Calculated properties

| Formula | Symmetry | Case | observed | Theory | Remark | Volume [Å³/atom] |
|---|---|---|---|---|---|---|
| VRh | P2/m | +1% biaxial strain in the (001) plane | unstrained VRh (P4/mmm): volume = 13.58 Å³/atom (diffraction) | PET-OMat-S (machine-learned potential) | - | 13.8 |
| Fe3 Ni1 Zr8 | P422, #89 | - | - | EAM (force field) | doubtful: it relaxed to a cell whose proportions differ from the given one's by over 8% | 18.0 |
| Au3 W2 Zn1 | P4/mmm, #123 | - | - | MS2 | - | 15.6 |
| Ga1 O4 Sr2 | I4/mmm, #139 | - | - | r²SCAN | - | 13.6 |